Simulation summary

1. AgReO4 [I41/a]: G0W0 with spin-orbit coupling calculated band gap 4.06 eV
2. Sr₂Ca₂SbBr₅ [Immm, #71]: HSE06 calculated band gap 2.10 eV
3. KSbP₂Se₆ [P2₁, #4]: HSE06 calculated band gap 2.59 eV
4. CuTaCl6 [R-3]: HSE06 calculated band gap 2.23 eV
5. LiN₃ [C2/m, #12]: r2SCAN calculated band gap 4.14 eV
6. LuScPt₂ [Fm3̄m, #225]: PBEsol calculated band gap 0.00 eV
7. GaGeS [R3̄m, #166]: HSE06+D3 calculated band gap 0.78 eV
8. CuTaS₂ [P6₃/mmc, #194]: r2SCAN calculated band gap 0.00 eV
9. BaZn₃V₂O₈(OH)₂ [R3̄m, #166]: DD-r2SCANH with spin-orbit coupling calculated band gap 5.84 eV
10. GeSi₂ [Cmc2₁, #36]: HSE06 calculated band gap 0.95 eV
11. NaLi₂Br₃ [Cmc2₁, #36]: DD-RSH-CAM with spin-orbit coupling calculated band gap 7.76 eV
12. elpasolite Cs₂AgSbCl₆: DD-RSH-CAM with spin-orbit coupling calculated band gap 3.16 eV
13. BaGa3Ge [I4mm]: r2SCAN calculated band gap 0.00 eV
14. LaPd₃Ga₂ [P6/mmm, #191]: r2SCAN calculated band gap 0.00 eV
15. K₃Sb₄O₁₀(BO₃) [P1̄, #2]: HSE06 calculated band gap 3.97 eV
16. AlSiF₇ [Imma, #74]: r2SCAN calculated band gap 8.63 eV
17. B31 MnP: r2SCAN calculated band gap 0.00 eV; vs experimental value: band gap = 0 eV (a metal, no gap)
18. Li₂OsSi [P4/nmm, #129]: r2SCAN calculated band gap 0.00 eV
19. CsIO₃ [R3m, #160]: HSE06 calculated band gap 4.56 eV; vs experimental value: band gap = 4.2 eV (powder)
20. ordered Rb₀.₅Na₀.₅TaO₃ [Pmm2, #25]: DD-r2SCANH with spin-orbit coupling calculated band gap 4.37 eV
21. MoTeSe [P3̄m1, #164]: HSE06 calculated band gap 0.96 eV
22. wurtzite ZnS: HSE06 calculated band gap 3.44 eV; vs experimental value: band gap = 3.91 eV (2H, 2 K, gap at Gamma)
23. CdAs₂ [Pna2₁, #33]: G0W0 with spin-orbit coupling calculated band gap 1.65 eV; vs experimental value: CdAs2 (I4122): band gap = 1.0 eV (approximate value, crystalline)
24. Li₂TiCl₆ [P3̄1m, #162]: HSE06 calculated band gap 3.02 eV